MgCdF4 (Cmmm, no. 65), oxygen on the fluorine site (4-fold site), doped with 12.5% oxygen and biaxially strained by +1.5% in the (010) plane (tetragonal {110}); HSE06@PBE (remark: doubtful); computed widest gap near the Fermi level: 3.420 eV
Mg2CdZnO4 (P3m1, no. 156), neutral zinc vacancy, 32-atom supercell; HSE06; computed widest gap near the Fermi level: 1.525 eV; computed gap between filled and empty levels: 0.151 eV; net spin moment of the cell: 2 μB; largest spin moment on one atom: 0.456 μB
BeZnO2 (P3m1, no. 156); PBE0; computed widest gap near the Fermi level: 4.615 eV; computed gap between filled and empty levels: 4.615 eV
Hf3ZrS5Se3 (Pm, no. 6), neutral sulfur vacancy (site 4 of 5), 36-atom supercell; r²SCAN+D3(BJ); computed widest gap near the Fermi level: 1.173 eV; computed gap between filled and empty levels: 0.000 eV
SnSiO4 (Cmmm, no. 65), neutral oxygen vacancy (3-fold site), 24-atom supercell; HSE06; computed widest gap near the Fermi level: 3.276 eV; computed gap between filled and empty levels: 3.276 eV
CdZnSSe (Pmm2, no. 25), neutral cadmium interstitial, 32-atom supercell; HSE06@PBE; computed widest gap near the Fermi level: 1.130 eV; computed gap between filled and empty levels: 1.130 eV; vs experimental value: Cd0.5Zn0.5S0.5Se0.5 (wurtzite, P63mc): band gap = 2.43 eV (film, 300 K, optical transmission)
InGa3Te2Se2 (P3m1, no. 156), neutral tellurium vacancy (site 1 of 2), 32-atom supercell; r²SCAN+D3(BJ)-ATM; computed widest gap near the Fermi level: 0.290 eV; computed gap between filled and empty levels: 0.127 eV
GaAl2N3 (P63mc, no. 186); HSE06; computed widest gap near the Fermi level: 4.564 eV; computed gap between filled and empty levels: 4.564 eV; vs experimental value: GaAl2N3 (alloy, P63mc): band gap = 4.87 eV (film, optical transmittance and reflectance)